Calculated properties

Formula & Space group & System & Functional & Average volume per atom [Å^3/atom] & experiment \\
\hline
cubic barium chloride & Fm-3m & - & DFT-PBEsol & 31 & volume = 32.95 Å³/atom (diffraction) \\
tetragonal Cd1 Ti1 & P4/nmm & +3% biaxial strain in the (001) plane & PET-MAD-S 1.6 (machine-learned potential) & 19 & unstrained Cd1 Ti1 (P4/nmm): volume = 18.88 Å³/atom (diffraction) \\
antifluorite sodium telluride & - & -1.6% uniaxial strain along [110] & PET-OMat-S (machine-learned potential) & 33 & unstrained Na2Te (Fm-3m): volume = 32.42 Å³/atom (diffraction) \\
hexagonal Ge1 In1 Ti2 & P63/mmc & - & DFT-PBEsol & 19 & - \\
rhombohedral boron subphosphide & R-3m & -1.2% biaxial strain in the (0001) plane & DFT-PBEsol & 8 & - \\
rhombohedral Cd1 Hg1 S2 & R3m & - & DFT-PBEsol & 25 & - \\
orthorhombic dicalcium silicide & - & - & DFT-PBEsol & 27 & - \\
tetragonal Al1 As1 Ga2 P2 & I-4m2 & - & DFT (LDA) & 21 & - \\
3C-SiC & F-43m & -0.8% uniaxial strain along [110] & DFT-PBEsol & 10 & unstrained SiC (F-43m): volume = 10.35 Å³/atom (diffraction) \\
tetragonal Ca1 Li2 O4 Pb1 & I-42m & - & DFT-PBE & 13 & - \\
silicon & - & - & DFT-PBE & 21 & volume = 20.02 Å³/atom (298 K, diffraction) \\
tetragonal Al1 Nb1 & I41/amd & - & RPBE & 17 & - \\
zinc-blende ZnS & F-43m & +1% uniaxial strain along [110] & PBE+D4+U & 19 & unstrained ZnS (F-43m): volume = 20.51 Å³/atom (diffraction) \\
hexagonal Au2 Ba1 & P6/mmm & - & PET-MAD-S 1.6 (machine-learned potential) & 28 & volume = 27.44 Å³/atom (diffraction) \\
wurtzite InN & P63mc & at 5 GPa & DFT-PBEsol & 15 & InN (P63mc) at ambient pressure: volume = 15.39 Å³/atom (diffraction) \\
aluminum nitride & - & +2% biaxial strain in the (0001) plane & MEAM (force field) & 11 & unstrained AlN (P63mc): volume = 10.43 Å³/atom (diffraction) \\
tetragonal B1 Li1 O4 Si1 & I-4 & +0.8% biaxial strain in the (001) plane & DFT-PBEsol & 10 & unstrained B1 Li1 O4 Si1 (I-4): volume = 9.29 Å³/atom (diffraction) \\
dhcp gold & - & - & DFT-r2SCAN & 18 & Au (Fm-3m): volume = 16.96 Å³/atom (diffraction) \\
Ni3SnIn2 & P-6m2 & - & optB86b-vdW & 17 & - \\
copper & - & at 3 GPa & DFT-PBE & 12 & Cu (Fm-3m) at ambient pressure: volume = 11.81 Å³/atom (diffraction) \\
rock-salt lead(II) selenide & Fm-3m & at 4 GPa & r²SCAN+rVV10 & 27 & PbSe (Fm-3m) at ambient pressure: volume = 28.45 Å³/atom (120 K, diffraction) \\
orthorhombic Ge1 Si2 Sn1 & Pmm2 & - & DFT-r2SCAN & 24 & - \\
zinc-blende InP & F-43m & +2% uniaxial strain along [111] & GFN1-xTB (tight binding) & 27 & unstrained InP (F-43m): volume = 25.03 Å³/atom (diffraction) \\
cubic Au1 Li2 Sn1 & F-43m & - & DFT (LDA) & 16 & volume = 16.68 Å³/atom (diffraction) \\
NiAs-type SnCu & - & at 6 GPa & SevenNet-l3i5 (machine-learned potential) & 18 & SnCu (P63/mmc) at ambient pressure: volume = 19.33 Å³/atom (diffraction) \\
Lu2HfB6 & R-3m & - & DFT-PBEsol & 10 & - \\
Cu3Al2RhO6 & C2/m & - & DFT-PBEsol & 10 & - \\
monoclinic Al1 B3 N4 & Cm & - & DFT-PBE & 7 & - \\
cubic Cl3 F1 Li4 & Pm-3m & - & DFT (LDA) & 14 & - \\
BaB2H2 & P-3m1 & - & DFT-PBEsol & 11 & - \\
C54 titanium disilicide & Fddd & - & DFT (LDA) & 14 & volume = 14.14 Å³/atom (diffraction) \\
AlB2-type ZrB2 & P6/mmm & +1% biaxial strain in the (10-10) plane & optB86b-vdW & 10 & unstrained ZrB2 (P6/mmm): volume = 10.18 Å³/atom (diffraction) \\